* EuZn2Ge2 (P4/nmm): PBE+U volume per atom 20.5 Å³ per atom
* rock-salt ZnO: GW (G0W0@PBEsol) calculated energy band gap 2.12 eV; vs expt.: ZnO (wurtzite, P63mc): band gap 3.2 eV
* ordered AlAs0.25Sb0.75 (Cmmm, orthorhombic), at 6 GPa: r²SCAN electronic DOS in a window of about ±0.2 eV centered on the Fermi energy 0.406 states/eV per atom
* AuAg2Br3 (Cmcm, orthorhombic): SevenNet-0 (machine-learned potential) (remark: doubtful: it relaxed to a cell whose proportions differ from the given one's by over 8%) volume per atom 26.3 Å³ per atom
* ZnCr2O4 (I4_1/amd, tetragonal), +2.25% biaxial strain in the (001) plane: PBEsol magnetization M 0.00 μ_B/atom
* IrPt2NiSi4 (Pm, monoclinic): PBEsol minimum first-shell distance around Ni 2.352 Å, longest Ni bond length in the first coordination shell 2.875 Å
* ordered CdS0.5Se0.5 (P3m1, trigonal), -4.5% biaxial strain in the (0001) plane: MACE-MPA-0 (machine-learned potential) volume per atom 26.7 Å³ per atom
* HfNbC2 (P4/mmm): MACE-MPA-0 (machine-learned potential) lowest optical-branch frequency at the BZ center (negative for an imaginary mode) 158.2 cm⁻¹
* BaCuPbO4 (I4mm, tetragonal): PET-MAD-S 1.6 (machine-learned potential) volume per atom 14.0 Å³ per atom
* FePt3 (P4/mmm), at 1.5 GPa: MEAM (force field) volume per atom 14.1 Å³ per atom; vs expt.: FePt3 (Pm-3m) at ambient pressure: volume 14.42 Å³/atom (diffraction)
* HfTaSe4, 2D slab, +2% biaxial strain in its plane: PET-OMat-S (machine-learned potential) E_strain 7.536 meV/atom, average in-plane stress (tensile positive) 1.522 N/m
* TiW (Pm-3m, cubic): MACE-MPA-0 (machine-learned potential) energy relative to the P4/mmm phase -80.36 meV/atom
* MoSe2, 2D slab, -1% biaxial strain in its plane: PBEsol (remark: without LO-TO splitting) highest optical phonon frequency at Γ 358 cm⁻¹
* RuRhCo2 (P3m1), +1.5% biaxial strain in the (0001) plane, other dimensions held: PW91 electronic DOS in a window of about ±0.2 eV centered on the Fermi energy 1.089 states/eV per atom, average band velocity magnitude at E_F 3.541 10⁵ m/s, spin polarization ratio near the Fermi energy -10.89 %, maximum atom-resolved spin moment 1.722 Bohr magnetons
* ordered Sn1.5Ge0.5SiN4 (Pm, monoclinic), +1% uniaxial strain along [001]: HSE06@PBE calculated E_g (direct) 2.242 eV
* SrCa2F6 (P-3m1, trigonal), -2.4% biaxial strain in the (0001) plane: PBE E_strain 6.323 meV/atom, avg. in-plane stress (+ = tension) -2.827 GPa
* ordered Ge0.75Si0.25 (P3m1, trigonal), -2.4% uniaxial strain along [1-100]: Tersoff (force field) E_strain 5.773 meV/atom, σ_uniaxial (tensile > 0) -3.497 GPa
* SnSi2 (Imma): PBE volume per atom 24.8 Å³ per atom
* BSb, 2D slab, +2.4% biaxial strain in its plane: r²SCAN E_strain 26.24 meV/atom, average in-plane stress (tensile positive) 2.846 N/m
* ordered Sn0.5Ge0.25Si0.25 (R3m, rhombohedral): revPBE volume per atom 29.6 Å³ per atom
* Cr3P (I-42m, tetragonal): r²SCAN electronic DOS in a window of about ±0.4 eV centered on the Fermi energy 0.940 states/eV per atom
* Ba2TiZrO6 (P4/mmm), at 3 GPa: PET-OMAD-S (machine-learned potential) volume per atom 13.4 Å³ per atom
* PbSnTe2 (P4/mmm, tetragonal): vdW-DF volume per atom 37.1 Å³ per atom
* AgInO2 (P4/mmm): LDA volume per atom 13.8 Å³ per atom; vs expt.: AgInO2 (R-3m): volume 14.63 Å³/atom (diffraction)
* TiMoAlC (P-6m2, hexagonal): LAK electronic DOS in a window of about ±0.2 eV centered on the Fermi energy 0.499 states/eV per atom
* ordered GeS0.25Se0.5Te0.25 (Pm, monoclinic): LDA (remark: doubtful: it includes the strain energy of another functional's geometry) ΔH_f -0.18 eV/atom
* Co3PdSi4 (R3, rhombohedral), at 4 GPa: r²SCAN electronic DOS in a window of about ±0.2 eV centered on the Fermi energy 0.402 states/eV per atom
* CoAg (P-6m2): MACE-MPA-0 (machine-learned potential) (remark: without LO-TO splitting) highest optical phonon frequency at Γ 189 cm⁻¹
* PtRu2GaAl2 (Cmmm, orthorhombic), at 2.5 GPa: PBE unit-cell parameter a 4.225 Å, b 12.64 Å, lattice parameter c 3.094 Å, D_calc 10.47 g/cm^3, mean distance to the closest neighbouring atom 2.580 Å, minimum first-shell distance around Ga 2.567 Å
* TaMoN2Br2 (P-6m2, hexagonal): PBE electronic DOS in a window of about ±0.2 eV centered on the Fermi energy 0.483 states/eV per atom
* Cs2Nb2I3Br3 (Amm2), -1% biaxial strain in the (001) plane: LDA longest Br bond length in the first coordination shell 2.738 Å, strain component in the direction normal to (001) 1.032 %
* CSi2O6 (C2): HSE06@PBE calculated E_g (direct) 8.435 eV